Simulation summary

| Crystal | Space group | Functional | Volume [Å³/atom] | expt. |
|---|---|---|---|---|
| PSc | Pm-3m, cubic | r²SCAN | 17.6 | PSc (Fm-3m): volume 18.74 Å³/atom (diffraction) |
| Sc2Si2O7 | P21/c | r²SCAN | 11.4 | Sc2Si2O7 (C2/m): volume 11.47 Å³/atom (diffraction) |